Computed values

formula, space group, case, method, remark, result, measured
HgZn2Se3, Cc, "As substituting for Se (site 2 of 3), 1 in 18", DFT (r2SCAN), -, lattice constant a 7.110 Å; lattice constant b 12.40 Å; lattice constant c 7.109 Å; mean distance from the doped site to its 4 nearest neighbours 2.434 Å; change in volume per atom -0.231 %, -
AuCuRhZn, F-43m, -, DFT (r2SCAN), -, lattice constant a 6.047 Å, -
HfS3, P2_1/m, "Nb at the Hf position (NbHf), 1 in 12", r2SCAN+D3(BJ), -, lattice constant a 5.094 Å; lattice constant b 3.573 Å; lattice constant c 8.982 Å; mean distance from the doped site to its 8 nearest neighbours 2.570 Å; change in volume per atom -0.656 %, -
Fe4HfPt, F-43m, -, DFT (r2SCAN), -, lattice constant a 6.883 Å, -
BCo2, I4/mcm, -, DFT (r2SCAN), -, lattice constant a 4.920 Å; lattice constant c 4.261 Å; density 8.286 g/cm³; mean distance to the nearest neighbour 2.116 Å; mean distance from B to its 10 nearest neighbours 2.119 Å, "a = 4.997, c = 4.213 Å (tetragonal I4/mcm, 0 K), density 8100 kg/m³"
vesignieite (BaCu3H2O10V2), C2/m, -, DFT (r2SCAN), not the ground state, lattice constant a 10.16 Å; lattice constant b 5.936 Å; lattice constant c 7.875 Å, "a = 10.273, b = 5.907, c = 7.721 Å (powder X-ray diffraction, on the paper's own axes)"
CoPdPt2, P4/mmm, "Au at the Pd position (AuPd), 1 in 8", DFT (r2SCAN), -, lattice constant a 2.724 Å; lattice constant c 7.709 Å; mean distance from the doped site to its 12 nearest neighbours 2.811 Å; change in volume per atom 0.611 %, -
tetragonal O3W, P4/ncc, "Er at the W position (ErW), 12.5% Er", DFT (PBEsol), -, lattice constant a 5.357 Å; lattice constant c 7.942 Å; mean distance from the doped site to its 5 nearest neighbours 2.076 Å; change in volume per atom 5.110 %, -
PdTa3, Pm-3n, -, DFT (r2SCAN), -, lattice constant a 5.165 Å, -
Cs3CdH5, I4/mcm, "Ga substituting for Cd, 1 in 4", DFT (r2SCAN), -, lattice constant a 8.373 Å; lattice constant c 12.72 Å; mean distance from the doped site to its 4 nearest neighbours 1.602 Å; change in volume per atom 0.042 %, -
AlCuIrNi, F-43m, -, DFT (r2SCAN), -, lattice constant a 5.824 Å; density 11.48 g/cm³; mean distance to the nearest neighbour 2.522 Å; shortest distance between two atoms 2.522 Å, -
Sn6V6Y, P6/mmm, "Bi at the Sn position (Bi_Sn) (6-fold site), 1 in 18", DFT (r2SCAN), -, lattice constant a 5.489 Å; lattice constant c 9.216 Å; mean distance from the doped site to its 6 nearest neighbours 2.812 Å; change in volume per atom 0.409 %, -
C3GeSi4, Amm2, "As at the Ge position (AsGe), 1 in 4", DFT (r2SCAN), -, lattice constant a 3.151 Å; lattice constant b 6.658 Å; lattice constant c 9.461 Å; mean distance from the doped site to its 4 nearest neighbours 2.264 Å; change in volume per atom -1.537 %, -
inverse perovskite InLa3N, -, -, DFT (r2SCAN), -, lattice constant a 5.138 Å, a = 5.128 Å
B1 OZn, -, "Ca at the Zn position (CaZn), 6.25% Ca", hybrid DFT (HSE06), -, lattice constant a 4.308 Å; mean distance from the doped site to its 6 nearest neighbours 2.257 Å; change in volume per atom 2.362 %, -
Ge2LaMgRh, I-4m2, "Ba at the La position (BaLa), 1 in 5", DFT (r2SCAN), -, lattice constant a 4.246 Å; lattice constant c 11.21 Å; mean distance from the doped site to its 16 nearest neighbours 3.417 Å; change in volume per atom 1.976 %, -